{"compound": "beta-NbPt₃", "method": "vdW-DF-cx", "cell parameter a [Å]": 4.880, "unit-cell edge length b [Å]": 5.549, "c-axis lattice parameter [Å]": 9.302, "unit-cell angle β [deg]": 100.69, "experimental value": "b = 5.537 Å (on the paper's own axes)"}
{"compound": "monoclinic lead bismuth selenide Pb₇Bi₄Se₁₃", "space_group": "C2/m", "system": "on the r2SCAN+rVV10 structure", "method": "PBE0", "theoretical direct band gap [eV]": 1.52, "experimental value": "band gap = 0.29 eV (monoclinic)"}
{"compound": "α-Ta₅Si₃", "space_group": "I4/mcm", "method": "PET-OMATPES (a learned potential that was trained on r²SCAN), at its own relaxed structure and not DFT's", "V/N [Å3/atom]": 15.8, "experimental value": "volume = 15.44 Å³/atom (diffraction)"}
{"compound": "orthorhombic CaGeO₃ perovskite", "method": "vdW-DF-cx", "bulk modulus K [GPa]": 181, "experimental value": "bulk modulus = 198 GPa (orthorhombic GdFeO3-type perovskite, ceramic, ultrasonic measurement)"}
{"compound": "inverse spinel CoFe₂O₄", "space_group": "Imma", "method": "HSEsol", "cell parameter a [Å]": 5.879, "unit-cell edge length b [Å]": 5.838, "c-axis lattice parameter [Å]": 8.320}
{"compound": "CsCl-type TmZn", "method": "SCAN", "elastic constant C33 [GPa]": 107, "elastic constant C44 [GPa]": 53.5, "elastic constant C66 [GPa]": 53.5, "experimental value": "C44 = 52.2 GPa (300 K)"}
{"compound": "rock salt LaS", "method": "r²SCAN+D3", "bulk modulus K [GPa]": 88, "experimental value": "bulk modulus = 89 GPa"}
{"compound": "Ti2SnC MAX phase", "space_group": "P63/mmc", "method": "MS2", "V/N [Å3/atom]": 14.9}
{"compound": "AlB2-type ScB₂", "method": "revTPSS", "elastic constant C33 [GPa]": 386, "elastic constant C44 [GPa]": 200, "elastic constant C66 [GPa]": 233}
{"compound": "Ca3Fe2Si3O12", "space_group": "Ia-3d", "method": "rVV10", "elastic constant C33 [GPa]": 253, "elastic constant C44 [GPa]": 72.7, "elastic constant C66 [GPa]": 72.7, "experimental value": "C44 = 85 GPa (andradite, garnet, single crystal, 298 K, 96 mol% andradite)"}
{"compound": "tetragonal Fe₂B", "method": "vdW-DF3-opt2", "spin moment of iron [Bohr magnetons]": 1.77, "experimental value": "ordered moment = 1.9 μB (tetragonal CuAl2-type, for Fe)"}
{"compound": "cubic RbMnF₃", "method": "RPBE", "V/N [Å3/atom]": 16.9}
{"compound": "scacchite (MnCl₂)", "method": "BEEF-vdW", "cell parameter a [Å]": 3.753, "c-axis lattice parameter [Å]": 18.398, "experimental value": "a = 3.686 Å (CdCl2 type)"}
{"compound": "corundum-type Ti₂O₃", "space_group": "R3̄c", "method": "r²SCAN+rVV10", "spin moment of titanium [Bohr magnetons]": 0.00}
{"compound": "trigonal Cs₃Sb₂Cl₉", "space_group": "P321", "method": "HSEsol", "V/N [Å3/atom]": 33.0, "experimental value": "volume = 33.68 Å³/atom (diffraction)"}
{"compound": "Zr2Ga", "space_group": "I4/mcm", "method": "rVV10", "cell parameter a [Å]": 6.748, "c-axis lattice parameter [Å]": 5.468, "experimental value": "a = 6.712, c = 5.443 Å (CuAl2 type)"}